rhombohedral GaAuSeTe (space group R3m, no. 160)
functional: PBEsol
volume: 27.3 Å3/atom

orthorhombic NbTaSc2O8 (space group C222, no. 21)
functional: PBEsol
volume: 13.1 Å3/atom

trigonal In3NAs2 (space group P3m1, no. 156)
functional: MACE-MPA-0 (machine-learned potential)
volume: 24.7 Å3/atom

monoclinic TaTiC2 (space group P2/m, no. 10)
functional: r2SCAN
volume: 10.7 Å3/atom

zinc-blende AlP (space group F-43m)
functional: PBEsol
volume: 20.5 Å3/atom

FeGe2 (space group I4/mcm)
functional: PBEsol
remark: not the ground state
volume: 13.7 Å3/atom

WRh3 (space group P63/mmc)
functional: PBE
volume: 14.4 Å3/atom
measured: volume = 14.00 Å³/atom (diffraction)

cubic ordered Sn0.375Ge0.625 (space group P-43m, no. 215)
functional: LDA
volume: 25.9 Å3/atom

rhombohedral Hg5SSe2Te2 (space group R3m, no. 160)
functional: PET-OMAD-S+D3(BJ) (machine-learned potential)
volume: 29.3 Å3/atom

monoclinic WNbGe2Si2 (space group Cm, no. 8)
functional: PET-OMAD-S (machine-learned potential)
volume: 14.6 Å3/atom

Pb3SSeTe (space group P3m1)
functional: PBEsol
volume: 29.0 Å3/atom

tetragonal NiCoFe2 (space group I-4m2, no. 119)
functional: MACE-MPA-0 (machine-learned potential)
volume: 11.5 Å3/atom

Co2ZnGe (space group Fm-3m)
functional: MACE-MPA-0 (machine-learned potential)
volume: 11.9 Å3/atom

monoclinic GaAlAg2O4 (space group P2/m, no. 10)
functional: WC
volume: 11.6 Å3/atom

beta-V2Mn2O7
functional: PBE
remark: not the ground state
volume: 12.6 Å3/atom
measured: volume = 12.85 Å³/atom (diffraction)

orthorhombic RuMn2Ge (space group Ama2, no. 40)
functional: PET-OMat-S (machine-learned potential)
volume: 12.8 Å3/atom